According to r2SCAN meta-GGA, Ti3AlN in Pm-3m has a volume of 13.9 A^3/atom. At the r2SCAN+rVV10 level, Be₁₁B₂C₅ in P3m1 shows an enthalpy of formation of -0.22 eV per atom. At the r2SCAN+rVV10 level, Y₄P₃ in Cmmm shows a D_calc of 4.24 g cm⁻³, a decomposition energy (negative if stable) of 27 meV atom⁻¹, a cohesive energy (E_coh) of 5.59 eV per atom and a density of states at the Fermi level of 0.44 per eV per atom. According to r2SCAN+rVV10, Ti₂Ta₃C₄S in P3̄m1 has a D_calc of 9.76 g cm⁻³, a decomposition energy (negative if stable) of 75 meV atom⁻¹, a cohesive energy (E_coh) of 7.82 eV per atom and a density of states at the Fermi level of 0.24 per eV per atom. According to r2SCAN meta-GGA, KMnOF₂ in I4/mcm has a spin polarisation of the current along its most favourable direction of 0.0 %, a maximal altermagnetic spin-splitting energy of 0.00 eV, an average AM spin splitting of 0.000 eV and an energy by which the lowest altermagnetic ordering is favored over its best non-AM competitor of -32.9 meV per magnetic atom. At the GGA-PBE level, SrFeO₄ in I4₁/amd shows a volume of 15.9 A^3/atom. At the r2SCAN+rVV10 level, Tl₂SrSnS₄ in P2₁2₁2 shows a theoretical band-gap energy of 1.75 eV. At the HSE06 hybrid DFT level, rhombohedral LaCrO₃ shows a band gap narrowing due to parallel spin alignment (HSE06) of 0.87 eV and an E_g (HSE06, FM) of 3.60 eV. At the GGA-PBE level, K₃V₅O₁₀ in P1 shows an enthalpy of formation of -2.20 eV per atom. At the r2SCAN+D4 level, C₅H₄OS₂ in P1̄ shows a magnetic moment per atom of 0.00 Bohr magnetons per atom. According to r2SCANh, TlAcSe₂ in R3̄m has a theoretical band-gap energy of 2.73 eV. At the r2SCAN meta-GGA level, Ca₂ZnSi₃ in P6/mmm shows a D_calc of 3.07 g cm⁻³, a cohesive energy (E_coh) of 3.77 eV per atom and a density of states at the Fermi level of 0.30 per eV per atom. At the r2SCAN meta-GGA level, Na₃NbS₄ in P4̄3m shows an enthalpy of formation of -1.25 eV per atom. At the r2SCAN+rVV10 level, Rb₂PdI₃Br in Amm2 shows a magnetic moment per atom of 0.00 Bohr magnetons per atom. At the GGA-PBE level, CeNiAl in P6̄2m shows a bulk modulus of 90 GPa. At the r2SCAN meta-GGA level, YCo₂In in Pmma shows a site magnetic moment (max.) of 1.92 μB, a magnetisation μ_0M of 0.00 T, an absolute spin polarisation at the Fermi level of 0.0 % and a FM stabilisation energy against the most favourable competing order of -2 meV per magnetic atom. At the r2SCAN+D4 level, TaTeSe in P3̄m1 shows a D_calc of 8.42 g cm⁻³, a decomposition energy (negative if stable) of 25 meV atom⁻¹ and a density of states at the Fermi level of 0.35 per eV per atom. According to r2SCAN meta-GGA, Mn₃Co₄Sn in Im3̄m has a magnetic moment per atom of 1.63 Bohr magnetons per atom. At the HSE06 hybrid DFT level, TlScTe₂ in R3̄m shows a theoretical smallest direct gap of 1.18 eV. As measured, CdTe (F-43m) has a volume of 34.01 Å³/atom (diffraction). At the HSE06 hybrid DFT level, zinc-blende CdTe in F4̄3m shows a volume of 35.5 A^3/atom. At the GGA-PBE level, CuFeF6 in R-3 shows a magnetic moment per atom of 0.38 Bohr magnetons per atom. According to r2SCAN+rVV10, K₂S₂ in P6̄2m has a theoretical smallest direct gap of 2.11 eV. At the DD-r2SCANH with spin-orbit coupling level, Rb₂Sn₂O₃ in R3̄m shows a theoretical band-gap energy of 2.23 eV. Experimentally, Ni2ZrGa (Fm-3m) has a band gap of 0 eV (a metal, no gap). According to r2SCAN meta-GGA, Heusler Ni₂ZrGa has a theoretical band-gap energy of 0.00 eV. At the r2SCAN meta-GGA level, Ac₂NiFeO₆ in Fm3̄m shows a D_calc of 9.08 g cm⁻³, a cohesive energy (E_coh) of 5.98 eV per atom and a density of states at the Fermi level of 0.03 per eV per atom. According to r2SCAN meta-GGA, Si₂O(BO₃)₂ in P3̄ has a D_calc of 2.28 g cm⁻³, a decomposition energy (negative if stable) of 34 meV atom⁻¹ and a cohesive energy (E_coh) of 6.55 eV per atom. According to r2SCAN+U, Ba₂FeVO₅ in Cmmm has a D_calc of 6.09 g cm⁻³ and a decomposition energy (negative if stable) of 139 meV atom⁻¹. At the r2SCAN meta-GGA level, MnFeCoRh in F-43m shows a site magnetic moment (max.) of 3.56 μB, a magnetisation μ_0M of 2.07 T, an absolute spin polarisation at the Fermi level of 56 % and a FM stabilisation energy against the most favourable competing order of 131 meV per magnetic atom. According to r2SCAN+rVV10, CsBiP₂S₆ in P1̄ has a D_calc of 3.68 g cm⁻³, a decomposition energy (negative if stable) of 13 meV atom⁻¹ and a cohesive energy (E_coh) of 3.53 eV per atom. According to r2SCAN+rVV10, NaLiInGaTe₄ in I4̄ has an enthalpy of formation of -0.70 eV per atom. According to PBEsol+DMFT at 600 K, paramagnetic, Na₆MnTe₄ in P6₃mc (double counting: following, kelvin: 600) has a PM-phase electronic gap within DMFT of 2.0 eV, a largest long-lived local moment of the paramagnet along a single axis from dynamical mean-field theory of 4.8 μB and a largest DMFT instantaneous on-site magnetic moment (z component) of 4.79 μB. At the r2SCAN meta-GGA level, beta-Co2As2O7 in C2/m shows an enthalpy of formation of -1.28 eV per atom.